crystal, space group, system, method, remark, result, lab value
half-Heusler DyPtBi, -, -, MACE-MPA-0 (machine-learned potential), -, bulk modulus 93 GPa, -
ordered Cd₀.₂₅Hg₀.₂₅Zn₀.₅S, P3m1, "+2.4% biaxial strain parallel to (0001), zero out-of-plane strain", SevenNet-0 (machine-learned potential), without LO-TO splitting, top optical phonon 284 cm⁻¹, -
AuAlSSe, R3m, -, MACE-MPA-0 (machine-learned potential), doubtful: it includes the strain energy of another functional's geometry, energy of formation -0.42 eV per atom, -
WTe2, -, sheet, DFT (PBEsol), without LO-TO splitting, top optical phonon 249 cm⁻¹, -
ordered ZnS₀.₅Se₀.₅, Pmn2₁, "+1.6% biaxial strain parallel to (010), zero out-of-plane strain", HSE06@PBE, -, calculated band gap 2.50 eV, -
VNbSe4, P-6m2, -, vdW-DF-cx, -, net moment 0.14 μB per atom, -
WSiC2, P3m1, -, DFT (PBE), doubtful: it includes the strain energy of another functional's geometry, energy of formation 0.21 eV per atom, -
BiSb3Se2Te4, -, sheet, DFT (PBE), without LO-TO splitting, top optical phonon 174 cm⁻¹, -
InGaS2, P-6m2, on the lattice of InGaSe2, PBE+D3(BJ), -, mean distance to the nearest neighbour 2.491 Å; mean distance from the S site to its 3 nearest neighbours 2.491 Å, -
Mg₇Ti, P6̄m2, ε_biax = +0.75% in the (0001) plane, EAM (force field), -, "energy relative to the unstrained cell 0.727 meV/atom; mean in-plane stress, positive in tension 0.697 GPa", -
Fe₆SnGe₂Si₃, P3m1, uniaxial [0001] strain of +3.6%, SevenNet-0 (machine-learned potential), -, volume 14.2 Å³ per atom, -
B₃N₂As, C2/m, -, rev-vdW-DF2, -, energy of formation -0.50 eV per atom, -
HfWN₂, P6̄m2, ordered P6̄m2 structure with 25% unlike-atom pairs, PET-MAD-S 1.6 (machine-learned potential), -, volume 10.9 Å³ per atom, -
diamond-cubic Ge, Fd-3m, -, DFT (PBE), -, density of states within about 0.2 eV of the Fermi level 0.026 states/eV per atom, -
Ba5ScMn2O10, I4/mmm, -, DFT (r2SCAN), -, largest spin moment on one atom 3.360 μB, -
HfPdSi, Pnma, -, DFT (PBE), -, lattice constant a 6.594 Å; lattice constant b 3.892 Å; lattice constant c 7.603 Å; density 10.65 g/cm³; mean distance to the nearest neighbour 2.576 Å; shortest distance from Hf to its first shell of neighbours 2.741 Å, "a = 6.57, b = 3.874, c = 7.565 Å (diffraction, on the paper's own axes)"
Y₂PCl₃, P4/mmm, ε_biax = -0.75% in the (100) plane, MACE-MPA-0 (machine-learned potential), -, volume 27.4 Å³ per atom, -
B2NP, P3m1, -1% uniaxial strain along [1-100], DFT (LDA), -, "energy relative to the unstrained cell 1.281 meV/atom; uniaxial stress, positive in tension -4.726 GPa", -
ReMoWO₉, P3m1, -, DFT (r2SCAN), -, energy of formation -1.99 eV per atom, -
GaB₅P₆, Cm, ε_biax = -0.75% in the (001) plane, GFN1-xTB (tight binding), -, volume 13.5 Å³ per atom, -
ordered Cd₀.₅Zn₀.₅Se₀.₅Te₀.₅, Pmm2, -, PET-OMat-S+D3(BJ) (machine-learned potential), -, lowest optical phonon at the zone centre (negative if imaginary) 41.20 cm⁻¹, -
cubic Laves phase LuAl2, Fd-3m, -, SCAN, -, volume 18.9 Å³ per atom, -
Ti₃Nb₂Ru₅, P2/m, "uniaxial ε_[100] = +1.6%, ε_⊥ = 0", DFT (r2SCAN), -, mean distance to the nearest neighbour 2.677 Å; shortest distance from Ti to its first shell of neighbours 2.652 Å; longest distance from Ti to its first shell of neighbours 2.719 Å, -
NiSi₂ (nickel disilicide), Fm3̄m, at a pressure of 8 GPa, DFT (PBE), without LO-TO splitting, top optical phonon 345 cm⁻¹, -